{"compound": "HfZrO4", "space_group": "P-421m", "system": "neutral Hf vacancy, 24-atom cell", "method": "DFT (PBE)", "remark": "doubtful: the moment doesn't fit the electron count, so bands are partly filled on this k-mesh", "calculated maximum gap around the Fermi energy [eV]": 3.759, "calculated HOMO-LUMO gap [eV]": 0.000}
{"compound": "HfSnS4", "space_group": "P2/m", "system": "sheet, 2 layers", "method": "r2SCAN+rVV10", "calculated minimum direct band gap [eV]": 1.372}
{"compound": "LaLu₅Sc₂O₁₂", "space_group": "Cm", "method": "r2SCAN meta-GGA", "average bond length from Sc to its 4 closest atoms [Å]": 2.048}
{"compound": "Al₃BP₄(010) surface", "space_group": "Cm", "system": "5.6 Å thick film", "method": "DFT (PBE)", "surface energy per unit area [J m⁻²]": 0.8}
{"compound": "InAlO₃(100) surface", "space_group": "C2/m", "system": "12.6 Å thick film", "method": "SevenNet-0+D3(BJ) (machine-learned potential)", "surface energy per unit area [J m⁻²]": 0.7}
{"compound": "Cd5HgSe3Te3", "space_group": "Cm", "method": "Stillinger-Weber (force field)", "bulk modulus B0 [GPa]": 47}
{"compound": "MgGeN₂ (magnesium germanium nitride)", "space_group": "P3m1", "system": "(112̄0) slab, 8.1 Å thick film", "method": "PBE+D3(BJ)", "conduction band minimum below the vacuum level [eV]": 4.1}
{"compound": "In₂Sb₂Te₃Se₃", "system": "isolated sheet", "method": "HSE06 hybrid DFT", "remark": "doubtful", "ionisation energy [eV]": 5.5}
{"compound": "MoN (molybdenum mononitride)", "space_group": "P6₃/mmc", "method": "MACE-MPA-0 (machine-learned potential)", "volume [A^3/atom]": 10, "observed": "MoN (P63mc): volume 10.01 Å³/atom (diffraction)"}
{"compound": "InN (indium nitride)", "system": "(101̄0) slab, 12.3 Å thick film", "method": "r2SCAN meta-GGA", "mean nearest-neighbour distance [Å]": 2.112, "height difference between the highest and lowest nuclei in the film [Å]": 10.23, "smallest interatomic separation [Å]": 2.041}
{"compound": "CoNi3Si8", "space_group": "Pm-3m", "system": "Mn substituting for Ni, 1 in 6", "method": "DFT (PBEsol)", "DOS within ~0.4 eV of EF [states/eV per atom]": 0.249}
{"compound": "SnSi₂CGe₂", "space_group": "Imm2", "method": "MACE-MPA-0 (machine-learned potential)", "remark": "doubtful: it relaxed to a cell whose proportions differ from the given one's by over 8%", "volume [A^3/atom]": 19}
{"compound": "Al₃GaP₄", "space_group": "P4̄3m", "method": "DFT (PBEsol)", "average electron effective mass [m0]": 0.40}
{"compound": "Bi2Te3-type indium(III) telluride", "system": "isolated sheet, number of layers: 1", "method": "PBE+D3(BJ)", "energy of cleavage [J m⁻²]": 0.5}
{"compound": "ScAl₃C₃", "space_group": "P6₃/mmc", "system": "neutral Vac_Al (4-fold site), 42-atom supercell, referenced to the pure elements", "method": "r2SCAN meta-GGA", "remark": "doubtful", "E_f [eV]": 5.8}
{"compound": "SrAg₂(110) surface", "space_group": "Imma", "system": "6.2 Å thick film", "method": "AM05", "remark": "doubtful: it includes the strain energy of another functional's geometry", "surface energy per unit area [J m⁻²]": 0.9}
{"compound": "Ga₂TeS", "space_group": "R3m", "system": "isolated sheet, 4-layer stack", "method": "r2SCAN+D3(BJ)", "energy of cleavage [J m⁻²]": 0.3}
{"compound": "HfWO₄(010) surface", "space_group": "Cmmm", "system": "3.5 Å thick film", "method": "DFT (PBEsol)", "DOS within ~0.2 eV of EF [states/eV per atom]": 0.471}
{"compound": "Zn₃P₂ (zinc phosphide)", "space_group": "Ia3̄", "method": "PBEsol+D3", "remark": "doubtful: it includes the strain energy of another functional's geometry", "E_f [eV atom⁻¹]": 0.0, "observed": "Zn3P2 (tetragonal, P42/nmc): formation enthalpy -39.5 kcal/mol (298 K, from red phosphorus)"}
{"compound": "BiPbP12", "space_group": "P-1", "method": "PBE+D3(BJ)", "DOS within ~0.4 eV of EF [states/eV per atom]": 0.373}
{"compound": "Ag (silver)", "method": "LAK", "DOS within ~0.4 eV of EF [states/eV per atom]": 0.287, "polarization-averaged intraband plasma energy [eV]": 8.963, "direction-averaged ρλ [10⁻¹⁶ Ω m²]": 9.071, "observed": "plasma energy 9.01 eV"}
{"compound": "AlBN₂", "space_group": "Pmc2₁", "method": "PBE+D3(BJ)", "remark": "doubtful: it includes the strain energy of another functional's geometry", "E_f [eV atom⁻¹]": -1.2}
{"compound": "Sc₄ZrTi₂O₁₂", "space_group": "R3̄", "method": "SevenNet-0+D3(BJ) (machine-learned potential)", "elastic stiffness constant C44 [GPa]": 106.4, "highest zone-center phonon frequency of the computed cell [cm^-1]": 752.6, "ΔH_mix relative to Sc₄Ti₃O₁₂ (R3̄) and Sc₄Zr₃O₁₂ (R3̄) [meV per atom]": -5.217}
{"compound": "SnSi₄C₅", "space_group": "R3m", "method": "PBE+D3(BJ)", "remark": "doubtful: it includes the strain energy of another functional's geometry", "E_f [eV atom⁻¹]": 0.0}
{"compound": "PdAs2", "space_group": "I4/mmm", "system": "sheet, 3 layers", "method": "rev-vdW-DF2", "remark": "doubtful", "DOS within ~0.2 eV of EF [states/eV per atom]": 0.416}
{"compound": "wurtzite gallium arsenide(112̄0) surface", "system": "6.0 Å thick film", "method": "PW91", "surface energy per unit area [J m⁻²]": 0.5, "observed": "GaAs (zinc-blende, F-43m): surface energy 0.86 J/m² ((110) face)"}
{"compound": "Ta2SiC", "space_group": "P4/mmm", "method": "r2SCAN meta-GGA", "DOS within ~0.4 eV of EF [states/eV per atom]": 0.428, "Hill-averaged shear modulus GH [GPa]": 126.5, "aggregate Young's modulus Y (VRH) [GPa]": 319.1, "ΔH_mix relative to TaC (Fm3̄m) and TaSi (Fm3̄m) [meV per atom]": 449.6, "isotropic Poisson ratio (VRH)": 0.261, "aggregate compressional wave velocity VP [km/s]": 5.726}
{"compound": "Cu2ZnSnS4", "space_group": "I-4", "system": "Li substituting for Zn, 1 in 4", "method": "DFT (PBEsol)", "length of lattice vector a [Å]": 5.360, "c-axis lattice parameter [Å]": 10.82, "⟨d⟩ from the doped site to its 4 NNs [Å]": 2.359, "ΔV_atom/V_atom [%]": -0.063}
{"compound": "Ir₂SbAsS₂(001) surface", "space_group": "P2₁", "system": "11.8 Å thick film", "method": "DFT (PBE)", "calculated minimum direct band gap [eV]": 0.541}
{"compound": "AgCuAl3", "space_group": "P3m1", "system": "(11-20) surface, 6.3 Å film", "method": "PET-MAD-S 1.6 (machine-learned potential)", "surface energy per unit area [J m⁻²]": 1.0}
{"compound": "SnSiO₄(100) surface", "space_group": "P4̄2₁m", "system": "6.8 Å thick film", "method": "PBE+D3", "conduction band minimum below the vacuum level [eV]": 5.9}
{"compound": "wurtzite boron nitride", "system": "+1.5% biaxial strain in the (0001) plane", "method": "DFT (PBEsol)", "calculated maximum gap around the Fermi energy [eV]": 5.074, "calculated HOMO-LUMO gap [eV]": 5.074, "observed": "unstrained BN (hexagonal, P63/mmc): band gap 5.8 eV (direct)"}